Calculated properties

At the DD-r²SCANH level, MoF6 in Im-3m (at 6 GPa) shows a calculated electronic band gap of 9.04 eV.
At the r2SCAN level, Sc3Si in Pm-3m shows a calculated electronic band gap of 0.00 eV.
At the PBEsol level, Sr4Zr3O10 in I4/mmm (+3% uniaxial strain along [100]) shows a calculated electronic band gap of 3.08 eV.
According to HSE06@PBE, S3 Se1 Sn2 in P3m1 ((0001) in-plane biaxial strain of +2%) has a calculated electronic band gap of 1.52 eV.
According to HSE06, O4 Sn2 Ti1 in P42/mbc (+3% strain along [110], no Poisson relaxation) has a calculated electronic band gap of 2.06 eV. Measurements on O4 Sn2 Ti1 (P42/mbc) find an optical gap of 1.5 eV (roughly, the onset of the photovoltage, at an unstated temperature, by surface photovoltage spectroscopy, on a powder).
According to revM06, Al1 B1 N1 P1 in C2/m has a calculated electronic band gap of 3.61 eV.
At the r2SCAN level, hexagonal tungsten disilicide (uniaxial strain ε = +1% along [0001]) shows a calculated electronic band gap of 0.18 eV. In the lab, WSi2 (hexagonal, P6222) shows a band gap of 0.4 eV (film, resistivity vs temperature).
At the PBEsol level, Ag1 Al2 Cu1 S4 in I-42m ((001) plane strained biaxially by +1.5%, remaining dimensions unchanged) shows a calculated electronic band gap of 1.14 eV.
According to MS2, Zr2MoSi2 in P4/mbm has a calculated electronic band gap of 0.00 eV.
At the HSE06+D3(BJ) level, silver(II) fluoride in Cmce ((010) in-plane biaxial strain of +1.5%) shows a calculated electronic band gap of 0.00 eV. Measurements on unstrained AgF2 (alpha-AgF2, Pbca) find a band gap of 2.2 eV (ceramic, spectroscopic ellipsometry).
According to HSE12s, C16H10HgN4O2 in P-1 has a calculated electronic band gap of 2.63 eV.
According to HSE06, AuCuBr6 in R-3 has a calculated electronic band gap of 0.31 eV.
At the PBEsol level, Al5 As3 Se3 in Pmm2 (P = 1.5 GPa) shows a calculated electronic band gap of 1.05 eV.
At the r2SCAN level, F5 In2 Pd1 in P4/mmm ((001) in-plane biaxial strain of +1%) shows a calculated electronic band gap of 0.00 eV.
According to HSE06, Mn6 S4 Se1 Te1 in Cm (+1.5% strain along [001], no Poisson relaxation) (remark: not the ground state) has a calculated electronic band gap of 1.32 eV.
According to rev-vdW-DF2, WS2 in P-6m2 (-0.75% biaxial strain in the (0001) plane) has a calculated electronic band gap of 1.08 eV. As measured, WS2 (P-6m2) has an optical gap of 2.02 eV (film, 1 layer, photoluminescence band centre).
At the r2SCAN level, Ga2AlAs3 in Cmc21 (-0.5% uniaxial strain along [100]) shows a calculated electronic band gap of 1.35 eV.
According to CAM-B3LYP, O2 S1 Se1 Te2 in Pm ((001) in-plane biaxial strain of -2%) has a calculated electronic band gap of 5.12 eV.
According to PBEsol, Br4 Cl2 Li1 Rb1 Te1 in C2 (with the lattice vectors of CsLiTeBr4Cl2) has a calculated electronic band gap of 2.71 eV.
At the HISS level, PdH2 in Fm-3m shows a calculated electronic band gap of 0.00 eV.
According to LDA, O9 V4 in Pnma (+1.5% strain along [010], no Poisson relaxation) has a calculated electronic band gap of 0.00 eV.
At the MS-PBEl level, Mo2 S8 Ta1 Zr1 in Pmm2 ((010) plane strained biaxially by +2%, remaining dimensions unchanged) shows a calculated electronic band gap of 0.00 eV.
At the evGW0@r²SCAN level, Si2PN3 in P21 (on the lattice of Ge2PN3) shows a calculated electronic band gap of 2.72 eV.
At the DD-PBE0 level, As1 B2 K1 O6 in R-3 shows a calculated electronic band gap of 7.38 eV.
At the B3LYP level, Ag1 F6 Na2 Tl1 in R3 ((11-20) plane strained biaxially by -3%, remaining dimensions unchanged) shows a calculated electronic band gap of 3.03 eV.
At the LDA level, monoclinic Ba2BiTaO6 shows a calculated electronic band gap of 2.38 eV. As measured, Ba2BiTaO6 (R-3) has a band gap of 3.2 eV (film, 40 nm, optical absorption).
According to MS-B86bl, As2 Os2 Se1 Te1 in P-1 has a calculated electronic band gap of 1.01 eV.
At the HSE06 level, Co3PdNi2 in P2/m shows a calculated electronic band gap of 0.00 eV.
At the LDA level, Mg2TiSiN4 in Pmn21 shows a calculated electronic band gap of 2.64 eV.
At the GW (G0W0 from r²SCAN) level, C5H6N2O5 in P-1 (P = 6 GPa) shows a calculated electronic band gap of 4.51 eV.
At the PBEsol level, Co1 Rb1 Se2 in C2/c shows a calculated electronic band gap of 0.00 eV.
According to TM, Cu1 O2 Tl1 in P63/mmc has a calculated electronic band gap of 0.00 eV.